Simulation summary

In experiments on unstrained ZnGeN2 (Pna21), the highest zone-centre phonon is 785.9 cm⁻¹ (single crystal, polarized micro-Raman). According to r2SCAN, orthorhombic ZnGeN2 [Pna21] (+2.25% biaxial strain in the (001) plane) (remark: without LO-TO splitting) has a highest Γ-point phonon frequency of 766 cm^-1.

At the PBEsol level, Mg2CdZn3O6 [P3m1] (remark: without LO-TO splitting) shows a highest Γ-point phonon frequency of 606 cm^-1.

At the HSE06+D3 level, LiYCl4 [C2/m] (+2% strain applied along the [010] axis) (remark: without LO-TO splitting) shows a highest Γ-point phonon frequency of 307 cm^-1.

At the r2SCAN level, MgTiF6 [Fm-3m] (remark: without LO-TO splitting) shows a highest Γ-point phonon frequency of 681 cm^-1.

In experiments on BiVO4 (I41/amd), the highest zone-centre phonon is 858 cm⁻¹ (Raman). At the PBEsol level, tetragonal zircon BiVO4 (remark: without LO-TO splitting) shows a highest Γ-point phonon frequency of 862 cm^-1.

At the rVV10 level, GeBi4Te7 [P-3m1] (shear strain of +3% between the [1-100] and [0001] directions) (remark: without LO-TO splitting) shows a highest Γ-point phonon frequency of 139 cm^-1.

At the optB88-vdW level, GaCl [Cmcm] (+0.8% strain applied along the [001] axis) (remark: doubtful: the pseudopotential, basis or grid may have caused an error; without LO-TO splitting) shows a highest Γ-point phonon frequency of 300 cm^-1.

At the PBEsol level, In2AlBAs4 [Amm2] (at 2 GPa) (remark: without LO-TO splitting) shows a highest Γ-point phonon frequency of 545 cm^-1.

At the SevenNet-0 (machine-learned potential) level, BaSnAs [P21/m] (remark: without LO-TO splitting) shows a highest Γ-point phonon frequency of 174 cm^-1.

At the PBEsol level, Si3C [P-3m1] (+3% strain along [11-20], no Poisson relaxation) (remark: without LO-TO splitting) shows a highest Γ-point phonon frequency of 723 cm^-1.

According to r2SCAN, ordered Hf0.5Zr0.5PtGa2 [Amm2] (external pressure of 8 GPa) (remark: without LO-TO splitting) has a highest Γ-point phonon frequency of 271 cm^-1.

At the PBEsol level, BaPb3O4 [I4mm] (+1.5% strain applied along the [100] axis) (remark: without LO-TO splitting) shows a highest Γ-point phonon frequency of 440 cm^-1.

At the PBEsol level, Mn2CoZn [P4mm] (external pressure of 5 GPa) (remark: doubtful; without LO-TO splitting) shows a highest Γ-point phonon frequency of 282 cm^-1.

When HfO2 (monoclinic, P21/c) at ambient pressure is measured, the highest zone-centre phonon is 774 cm⁻¹ (highest Raman-active mode, Raman spectroscopy). At the PET-OMAD-S (machine-learned potential) level, tetragonal HfO2 (external pressure of 7.5 GPa) (remark: without LO-TO splitting) shows a highest Γ-point phonon frequency of 681 cm^-1.

At the r2SCAN level, TiCo4Ge3 [I4/mmm] (remark: doubtful; without LO-TO splitting) shows a highest Γ-point phonon frequency of 310 cm^-1.

At the SevenNet-l3i5 (machine-learned potential) level, MgHfIrRh [F-43m] (remark: without LO-TO splitting) shows a highest Γ-point phonon frequency of 262 cm^-1.